{"compound": "tsumoite (bismuth monotelluride)", "method": "PBE+D3(BJ)", "length of lattice vector a [Å]": 4.414, "c lattice constant [Å]": 23.87, "measured": "a = 6.47 Å (298 K)"}
{"compound": "hexagonal Mo1 S4 Ta1", "space_group": "P-6m2", "system": "neutral vacancy on the tantalum sublattice (V_{Ta}), 24-atom host supercell", "method": "PBEsol", "electronic density of states near the Fermi level (within about 0.4 eV) [states/eV per atom]": 0.274}
{"compound": "orthorhombic ordered Sc0.5Ga0.5N", "space_group": "Pmmn", "method": "PBEsol", "ΔHf [eV atom⁻¹]": -1.11}
{"compound": "hexagonal YH3O3", "method": "HSE06@PBE", "theoretical energy gap [eV]": 5.73}
{"compound": "orthorhombic N3 Na1 Si2", "space_group": "Cmc21", "system": "(110)-oriented surface, 9.5-Å-thick slab", "method": "HSE06@PBE", "theoretical Eg^dir [eV]": 4.506}
{"compound": "trigonal Cd2 Hg2 S3 Se1", "space_group": "P3m1", "system": "(11-20)-oriented surface, 6.4-Å-thick slab", "method": "PBE", "γ_surf [J m⁻²]": 0.22}
{"compound": "trigonal C1 Nb1 W1", "space_group": "P3m1", "system": "(11-20)-oriented surface, 4.6-Å-thick slab", "method": "PBEsol", "electronic density of states near the Fermi level (within about 0.2 eV) [states/eV per atom]": 0.910}
{"compound": "SiGe", "space_group": "Cm", "system": "(010) surface, 7.9 Å film, hydrogen-capped", "method": "BLYP", "conduction band minimum below the vacuum level [eV]": 3.14}
{"compound": "monoclinic ordered GaAs0.2Sb0.8", "space_group": "Cm", "system": "(010)-oriented surface, 4.3-Å-thick slab", "method": "r2SCAN+rVV10", "valence band maximum below the vacuum level [eV]": 5.08}
{"compound": "zinc-blende GaP", "space_group": "F-43m", "system": "(110) surface, 5.8 Å film", "method": "LDA", "conduction band minimum below the vacuum level [eV]": 5.26, "measured": "electron affinity 3.74 eV ((110) face, photoemission ionisation energy less the band gap)"}
{"compound": "trigonal ordered HfS0.5Se1.5", "space_group": "P3m1", "system": "phosphorus substituting for sulfur (P_{S}), 1 in every 4 substituted", "method": "r2SCAN+D3(BJ)", "remark": "doubtful", "total spin magnetic moment of the cell [μ_B]": 0.222, "largest local spin magnetic moment μ_spin [μ_B]": 0.031}
{"compound": "rhombohedral ordered CdS0.5Te0.5", "space_group": "R3m", "system": "(11-20)-oriented surface, 4.4-Å-thick slab", "method": "rSCAN", "remark": "doubtful: it includes the strain energy of another functional's geometry", "γ_surf [J m⁻²]": 0.23}
{"compound": "IrInBi", "space_group": "F-43m", "system": "(110) surface, 9.1 Å film", "method": "PBEsol", "WF [eV]": 4.36}
{"compound": "Sr2ZrRuO6", "space_group": "I4/m", "method": "PBEsol", "length of lattice vector a [Å]": 5.628, "c lattice constant [Å]": 8.070, "density ρ [g cm⁻³]": 6.022, "mean distance to the closest neighbouring atom [Å]": 2.108, "mean separation ⟨d⟩ between strontium and its 12 closest neighbors [Å]": 2.834}
{"compound": "thortveitite-type Mg2As2O7", "space_group": "C2/m", "system": "(110) surface, 5.1 Å film", "method": "PBE", "theoretical energy gap [eV]": 3.41}
{"compound": "ZnSiPAs", "space_group": "R3m", "system": "(11-20) surface, 9.7 Å film", "method": "PBEsol", "theoretical energy gap [eV]": 0.00}
{"compound": "monoclinic Al1 As3 In2", "space_group": "Cm", "system": "neutral vacancy on the indium sublattice (V_{In}), 30-atom host supercell, chemical potentials taken from the elemental phases", "method": "MACE-MPA-0 (machine-learned potential)", "ΔEf [eV]": 2.17}
{"compound": "trigonal Ga1 In3 Se2 Te2", "space_group": "P3m1", "system": "neutral vacancy on the tellurium sublattice (V_{Te}) (site 1 of 2), 32-atom host supercell, chemical potentials taken from the elemental phases", "method": "PBE+D3(BJ)", "ΔEf [eV]": 1.62}
{"compound": "rock-salt titanium(IV) carbide", "space_group": "Fm-3m", "system": "scandium substituting for titanium (Sc_{Ti}), 1 in every 16 substituted", "method": "rev-vdW-DF2", "remark": "doubtful: it includes the strain energy of another functional's geometry", "substitution energy [eV]": 1.20}
{"compound": "orthorhombic Al2 In1 N3", "space_group": "Cmc21", "system": "neutral vacancy on the indium sublattice (V_{In}), 48-atom host supercell", "method": "RPBE", "total spin magnetic moment of the cell [μ_B]": 3, "largest local spin magnetic moment μ_spin [μ_B]": 0.660}
{"compound": "Zr3CN", "space_group": "R-3", "system": "Hf substituting for Zr, 1 in 18", "method": "PBEsol", "length of lattice vector a [Å]": 5.648, "c lattice constant [Å]": 15.78, "avg. dopant–NN distance (4 neighbors) [Å]": 2.265, "ΔV_atom/V_atom [%]": -0.219}
{"compound": "monoclinic Cd4 Hg1 Se3 Te3 Zn1", "space_group": "Cm", "method": "PBEsol", "ΔHf [eV atom⁻¹]": -0.40}
{"compound": "Ge2Sc2SeTe4", "space_group": "Cm", "method": "r2SCAN", "smallest interatomic separation [Å]": 2.615}
{"compound": "wurtzite carborundum", "system": "neutral vacancy on the silicon sublattice (V_{Si}), 36-atom host supercell, Si-rich regime", "method": "LDA", "remark": "doubtful: it includes the strain energy of another functional's geometry", "ΔEf [eV]": 8.05}